ZrGeSi2O8 (I-4) was studied in DFT (PBEsol), where its lattice parameter along the a axis equals 4.581 Å, its c equals 10.75 Å, its crystallographic density Dx equals 5.122 g/cc and its mean NN distance equals 1.722 Å.
AgCuSe (P4/nmm) (+0.5% uniaxial strain along [110]) was studied in DFT (PBEsol), where its lattice parameter along the a axis equals 4.071 Å, its c equals 6.107 Å, its crystallographic density Dx equals 8.218 g/cc, its mean NN distance equals 2.610 Å, its shortest bond length from Ag to its first coordination sphere equals 2.692 Å and its longest Ag–X distance (X = first-shell neighbor) equals 2.904 Å. When unstrained AgCuSe (tetragonal, P4/nmm) is measured, the density is 7.91 g/cm³. When unstrained AgCuSe (eucairite, P4/nmm) is measured, a = 4.07, c = 6.29 Å.
BaTaO3 (Pm-3m) was studied in DFT (PBEsol), where its lattice parameter along the a axis equals 4.083 Å, its crystallographic density Dx equals 8.935 g/cc and its mean NN distance equals 2.211 Å.
Within DFT (PBE), In3GaN4 (P3m1) (-1.6% uniaxial strain along [0001]) is found to have a lattice parameter along the a axis of 3.508 Å, a c of 11.19 Å, a crystallographic density Dx of 6.547 g/cc, a mean NN distance of 2.093 Å, a shortest bond length from N to its first coordination sphere of 1.942 Å and a longest N–X distance (X = first-shell neighbor) of 2.191 Å.
Within DFT (PBE), Hf3SnO8 (Pmm2) (+1% uniaxial strain along [100]) is found to have a lattice parameter along the a axis of 3.608 Å, a cell parameter along the b axis of 7.189 Å, a c of 5.309 Å, a crystallographic density Dx of 9.432 g/cc, a mean NN distance of 2.049 Å and a shortest bond length from Hf to its first coordination sphere of 2.043 Å.
Zr2NbN3 (P-3m1) (-2% biaxial strain in the (0001) plane) was studied in DFT (PBEsol), where its lattice parameter along the a axis equals 3.120 Å, its c equals 7.905 Å, its crystallographic density Dx equals 7.911 g/cc, its mean NN distance equals 2.223 Å, its shortest bond length from Nb to its first coordination sphere equals 2.199 Å and its longest Nb–X distance (X = first-shell neighbor) equals 2.199 Å.
Within DFT (PBE), Rb4SnO4 (P-1) (+1% uniaxial strain along [100]) is found to have a lattice parameter along the a axis of 6.976 Å, a cell parameter along the b axis of 6.945 Å, a c of 10.20 Å, a crystallographic density Dx of 4.072 g/cc, a mean NN distance of 2.371 Å and a shortest bond length from Rb to its first coordination sphere of 2.805 Å. As measured, Rb4SnO4 (P-1) has a = 6.773, b = 6.776, c = 10.122 Å (diffraction, on the paper's own axes).
Within DFT (r2SCAN), In5GaSb6 (C2/m) (at 1 GPa) is found to have a lattice parameter along the a axis of 13.25 Å, a cell parameter along the b axis of 6.036 Å, a c of 8.577 Å, a crystallographic density Dx of 7.035 g/cc, a mean NN distance of 2.946 Å and a shortest bond length from Sb to its first coordination sphere of 2.866 Å.
Pt3SSe5 (R3) (+1.5% biaxial strain in the (0001) plane) was studied in PBE+D3(BJ), where its lattice parameter along the a axis equals 6.571 Å, its c equals 14.14 Å, its crystallographic density Dx equals 9.535 g/cc, its mean NN distance equals 2.490 Å, its shortest bond length from Pt to its first coordination sphere equals 2.437 Å and its longest Pt–X distance (X = first-shell neighbor) equals 2.540 Å.
Cs2Sn2Cl3Br3 (Pmm2) (+2.4% biaxial strain in the (001) plane) was studied in DFT (r2SCAN), where its lattice parameter along the a axis equals 5.840 Å, its cell parameter along the b axis equals 8.338 Å, its c equals 7.939 Å, its crystallographic density Dx equals 3.648 g/cc, its mean NN distance equals 2.951 Å and its shortest bond length from Br to its first coordination sphere equals 2.765 Å.
AlIn5As6 (Cm) (+1% uniaxial strain along [010]) was studied in DFT (PBEsol), where its lattice parameter along the a axis equals 7.327 Å, its cell parameter along the b axis equals 12.87 Å, its c equals 7.335 Å, its crystallographic density Dx equals 5.338 g/cc, its mean NN distance equals 2.560 Å and its shortest bond length from In to its first coordination sphere equals 2.611 Å.
Within DFT (PBEsol), Zn3InAlO6 (R3m) (+1% uniaxial strain along [0001]) is found to have a lattice parameter along the a axis of 3.240 Å, a c of 41.70 Å, a crystallographic density Dx of 5.704 g/cc, a mean NN distance of 1.956 Å, a shortest bond length from Zn to its first coordination sphere of 1.961 Å and a longest Zn–X distance (X = first-shell neighbor) of 1.984 Å.
Within DFT (PBEsol), Ag2TaNbO6 (R3) is found to have a lattice parameter along the a axis of 5.475 Å, a c of 13.83 Å, a crystallographic density Dx of 8.125 g/cc, a mean NN distance of 2.022 Å, a shortest bond length from Ag to its first coordination sphere of 2.352 Å and a longest Ag–X distance (X = first-shell neighbor) of 2.356 Å.
YSc4N5 (Immm) (+0.8% biaxial strain in the (001) plane) was studied in DFT (r2SCAN), where its lattice parameter along the a axis equals 3.267 Å, its cell parameter along the b axis equals 4.644 Å, its c equals 16.19 Å, its crystallographic density Dx equals 4.580 g/cc, its mean NN distance equals 2.265 Å and its shortest bond length from Sc to its first coordination sphere equals 2.244 Å.
Within DFT (PBEsol), ZrPCl (P-4m2) (at 0.5 GPa) is found to have a lattice parameter along the a axis of 4.429 Å, a c of 6.333 Å, a crystallographic density Dx of 4.215 g/cc, a mean NN distance of 2.608 Å, a shortest bond length from Cl to its first coordination sphere of 2.593 Å and a longest Cl–X distance (X = first-shell neighbor) of 3.223 Å.
Within DFT (PBEsol), cubic lead(II) titanate (Pm-3m) (at 2.5 GPa) is found to have a lattice parameter along the a axis of 3.902 Å, a crystallographic density Dx of 8.473 g/cc, a mean NN distance of 2.112 Å, a shortest bond length from Pb to its first coordination sphere of 2.759 Å, a longest Pb–X distance (X = first-shell neighbor) of 2.759 Å and a volumetric strain of -1.252 %. Experiment gives PbTiO3 (P4mm) at ambient pressure a density of 7.9 g/cm³ (single crystal). Experiment gives PbTiO3 (cubic, Pm-3m) at ambient pressure a = 3.97 Å.
Within DFT (PBE), Cr4Ir7Ge6 (Im-3m) is found to have a lattice parameter along the a axis of 8.047 Å.
cadmium zirconate (R3c) was studied in DFT (PBEsol), where its lattice parameter along the a axis equals 5.548 Å, its c equals 14.48 Å, its crystallographic density Dx equals 6.494 g/cc, its mean NN distance equals 2.088 Å, its shortest bond length from Cd to its first coordination sphere equals 2.221 Å and its longest Cd–X distance (X = first-shell neighbor) equals 2.508 Å.
double perovskite Ba2ZnOsO6 (at 3 GPa) was studied in DFT (PBEsol), where its lattice parameter along the a axis equals 7.987 Å, its crystallographic density Dx equals 8.163 g/cc and its mean NN distance equals 2.116 Å. Experiment gives Ba2ZnOsO6 (double perovskite, Fm-3m) at ambient pressure a = 8.098 Å.
HfTiI8 (P2) (-0.5% uniaxial strain along [100]) was studied in PBE+D3(BJ), where its lattice parameter along the a axis equals 6.855 Å, its cell parameter along the b axis equals 8.252 Å, its c equals 7.043 Å, its crystallographic density Dx equals 5.437 g/cc, its mean NN distance equals 2.706 Å and its shortest bond length from Ti to its first coordination sphere equals 2.579 Å.
InGaN2 (P3m1) (-1.5% biaxial strain in the (11-20) plane) was studied in DFT (PBEsol), where its lattice parameter along the a axis equals 3.327 Å, its c equals 16.26 Å, its crystallographic density Dx equals 6.700 g/cc, its mean NN distance equals 2.001 Å, its shortest bond length from N to its first coordination sphere equals 1.911 Å and its longest N–X distance (X = first-shell neighbor) equals 2.156 Å.
Within PBE+D3(BJ), WMoS2Se2 (P-6m2) (at 2 GPa) is found to have a lattice parameter along the a axis of 3.195 Å, a c of 12.15 Å, a crystallographic density Dx of 7.761 g/cc, a mean NN distance of 2.462 Å, a shortest bond length from Se to its first coordination sphere of 2.518 Å and a longest Se–X distance (X = first-shell neighbor) of 2.518 Å.
Within DFT (PBEsol), chalcopyrite zinc germanium diarsenide (I-42d) (-0.5% biaxial strain in the (110) plane) is found to have a lattice parameter along the a axis of 5.657 Å, a c of 11.14 Å, a crystallographic density Dx of 5.365 g/cc, a mean NN distance of 2.432 Å, a shortest bond length from As to its first coordination sphere of 2.430 Å and a longest As–X distance (X = first-shell neighbor) of 2.443 Å. In the lab, unstrained ZnGeAs2 (chalcopyrite, I-42d) shows a = 5.67, c = 11.14 Å and a density of 5.32 g/cm³.
AuCu3-type LaPb3 was studied in DFT (PBE), where its lattice parameter along the a axis equals 4.978 Å, its crystallographic density Dx equals 10.24 g/cc and its mean NN distance equals 3.520 Å. Measurements on it find a = 4.89 Å (L1_2).